According to GGA-PBEsol, HgZn2Te3 (P63mc) (remark: without LO-TO splitting) has a highest zone-center phonon frequency of 195 cm-1.

According to GFN1-xTB (tight binding), In4P3As (Cm) has a bulk modulus of 64 GPa.

According to PW91, SrCaFeTaO6 (F-43m) has a net magnetic moment of 0.5 μB/atom.

At the GGA-PBE level, Ga2ScAlO6 (P4/mmm) shows a density of states within about 0.2 eV of the Fermi level of 0.671 states/eV per atom.

According to PBE+D3(BJ), In2NCl (R3m) has a volume of 22 Å³/atom.

According to HSE06@PBE, a freestanding sheet of In5GaSe6 (remark: doubtful) has an ionization energy of 6.4 eV.

At the PET-OMat-S (machine-learned potential) level, TaNb3C2N2 (Cm) (-1% [010] uniaxial strain) shows a volume of 13 Å³/atom.

According to GGA-PBEsol, Sc4GaN5 (R-3m) (remark: doubtful) has a static dielectric constant of 50.

At the rev-vdW-DF2 level, WMoS3Se (P3m1) (+1.6% equibiaxial strain in (0001), other strain components zero) shows an energy relative to the unstrained cell of 8.090 meV/atom and a mean in-plane stress, positive in tension of 4.189 GPa.

According to PET-OMat-S (machine-learned potential), HfFe6Si6 (P6/mmm) (remark: not the ground state) has a volume of 12 Å³/atom.

According to MACE-MPA-0 (machine-learned potential), orthorhombic zinc silicon nitride (+1% [100] uniaxial strain) has an energy relative to the unstrained cell of 0.947 meV/atom and a uniaxial stress, positive in tension of 2.869 GPa.

At the GGA-PBEsol level, Zn2SnSiO6 (R3) shows a volume of 10 Å³/atom.

At the PBE+D3(BJ) level, Sn3S5Se (P3m1) (-3% [0001] uniaxial strain) shows a mean transverse strain of 0.346 %.

According to GGA-PBEsol, FeCo2Ga (Cmmm) (biaxial ε∥ = +2%, (001) plane) has a calculated band gap of 0.0 eV. In experiments on unstrained FeCo2Ga (Fm-3m), the band gap is 0 eV (metallic, no gap).

According to GGA-PBE, PbSrZr2O6 (I-42m) (remark: without LO-TO splitting) has a highest zone-center phonon frequency of 766 cm-1.

At the GGA-PBE level, Ag6SiMoO8 (R3) shows a bulk modulus of 44 GPa.